Calculated properties

PBE gives Sc₄O₃S₃ (R32, rhombohedral) a volume of 16.1 Å³/atom.

PBE predicts that In₂AlSb₃ (I4̄m2, tetragonal) has a volume of 34.3 Å³/atom.

PBEsol predicts that InGaPAs (P3m1, trigonal) has a volume of 24.0 Å³/atom.

EAM (force field) predicts that PdNi₄ (C2/m, monoclinic) has a volume of 11.8 Å³/atom.

SevenNet-l3i5 (machine-learned potential) predicts that CsAuO (I4/mmm, tetragonal) has a volume of 28.5 Å³/atom. Experiment gives it a volume of 26.54 Å³/atom (diffraction).

PBE predicts that KMgSb (P4/nmm, tetragonal) has a volume of 32.6 Å³/atom. When it is measured, the volume is 31.65 Å³/atom (diffraction).

PET-MAD-S 1.6 (machine-learned potential) predicts that TaGeSi (P3₂12, trigonal) has a volume of 15.0 Å³/atom.

BLYP predicts that FePb₂TaO₆ (Fm3̄m, cubic) has a volume of 13.7 Å³/atom.

PET-MAD-S 1.6+D3(BJ) (machine-learned potential) predicts that HfO₂ (hafnia) (P4₂/nmc, tetragonal) has a volume of 11.0 Å³/atom. In the lab, HfO2 (P21/c) shows a volume of 11.53 Å³/atom (diffraction).

PBEsol gives Ta2NbVO10 (Pm) (remark: doubtful: the cell isn't fully relaxed) a volume of 16.4 Å³/atom.

PET-MAD-S 1.6 (machine-learned potential) predicts that Al₂AsBi (R3m, rhombohedral) has a volume of 27.4 Å³/atom.

LDA predicts that Ga3BAs4 (P-43m) has a volume of 19.8 Å³/atom.

PBEsol predicts that Rb₂S₃ (rubidium trisulfide) (Cmc2₁, orthorhombic) has a volume of 28.8 Å³/atom. Experiment gives Rb2S3 (Cmc21) a volume of 30.28 Å³/atom (diffraction).

PET-OMat-S (machine-learned potential) gives RuNi₇Si₄ (C2/m, monoclinic) a volume of 11.3 Å³/atom.

PBEsol gives NaLiAg₂Cl₄ (Pmm2, orthorhombic) a volume of 19.9 Å³/atom.

r²SCAN gives In₂SeS (P4/mmm, tetragonal) a volume of 23.9 Å³/atom.

PBE+D3 predicts that CdZn3Se2Te2 (Cmm2) has a volume of 26.8 Å³/atom.

rigid-ion Morse (force field) predicts that BaSrO₂ (P4/mmm, tetragonal) has a volume of 19.0 Å³/atom.

PBEsol predicts that NiPdAl4O8 (F-43m) has a volume of 9.9 Å³/atom.

rev-vdW-DF2 gives fluorite-type platinum dialuminide (Fm3̄m, cubic) a volume of 17.3 Å³/atom. Measurements on it find a volume of 17.20 Å³/atom (diffraction).

r2SCAN+rVV10 predicts that cubic titanium monocarbide has a volume of 10.1 Å³/atom. Experimentally, it has a volume of 10.13 Å³/atom (diffraction).

PBE+D3(BJ) predicts that demicheleite-(Br) (bismuth sulfide bromide) has a volume of 26.8 Å³/atom. As measured, it has a volume of 26.00 Å³/atom (diffraction).

PBEsol gives CoP (Pnma) a volume of 11.0 Å³/atom. In the lab, CoP (Pnma) shows a volume of 11.66 Å³/atom (diffraction).

SevenNet-0 (machine-learned potential) gives cubic ruthenium ditelluride a volume of 22.6 Å³/atom. As measured, it has a volume of 21.75 Å³/atom (diffraction).

GFN1-xTB (tight binding) predicts that InGa₂Al₃AsP₅ (Cm, monoclinic) has a volume of 22.4 Å³/atom.

MACE-MPA-0+D3(BJ) (machine-learned potential) gives Sb₂SeTe₂ (R3m, rhombohedral) a volume of 29.5 Å³/atom. Experimentally, Sb2SeTe2 (R-3m) has a volume of 30.32 Å³/atom (302 K, diffraction).

LDA gives In5GaAs6 (Cm) a volume of 26.7 Å³/atom.

PBE+D3(BJ) gives BiSbTe₃ (P2/m, monoclinic) a volume of 33.0 Å³/atom.

PET-OMAD-S (machine-learned potential) gives RbTlSnF₆ (P3m1, trigonal) a volume of 16.9 Å³/atom.

PBEsol gives SiTeS (I2₁2₁2₁, orthorhombic) a volume of 27.4 Å³/atom.

PBEsol gives Pd₂PtCo₃O₆ (C2/m, monoclinic) a volume of 10.1 Å³/atom.

r²SCAN predicts that InAlO₃ (R32, rhombohedral) has a volume of 10.6 Å³/atom.